Computed values

Calculations on CsLi2P (space group Pmmn) with PBEsol yield a volume of 24.2 Å³/atom. With r2SCAN, we obtain for NbVB8 (space group C2/m) (at 3 GPa) a volume of 8.4 Å³/atom. With PBEsol, we obtain for Al6P3SbAs2 (space group Cm) a volume of 22.5 Å³/atom. With MACE-MPA-0+D3(BJ) (machine-learned potential), we obtain for chalcopyrite silver aluminum ditelluride (-0.8% biaxial strain parallel to (110)) a volume of 30.0 Å³/atom. Experiment gives unstrained AgAlTe2 (I-42d) a volume of 29.31 Å³/atom (diffraction). Calculations on scheelite-type barium tungsten oxide (under 6 GPa) with WC yield a volume of 15.3 Å³/atom. With MACE-MPA-0 (machine-learned potential), we obtain for bismuth oxytelluride (space group I4/mmm) (-1.6% biaxial strain parallel to (110)) a volume of 20.2 Å³/atom. With HSE06, we obtain for TaV2MoO6 (space group R3) (remark: doubtful) a volume of 11.2 Å³/atom. With PBE0-1/3+SOC, we obtain for In2GaPSb2 (space group P3m1) a volume of 29.3 Å³/atom. With r2SCAN, we obtain for PdV2O6 (space group C2/m) a volume of 14.9 Å³/atom. Calculations on NiPtGe (space group F-43m) with r2SCAN yield a volume of 15.0 Å³/atom. Calculations on Al2Te2BrI (space group P1) with rVV10 yield a volume of 35.8 Å³/atom. With r²SCAN+rVV10, we obtain for Hf5ZrRh4Cu2 (space group I4/mmm) a volume of 16.9 Å³/atom.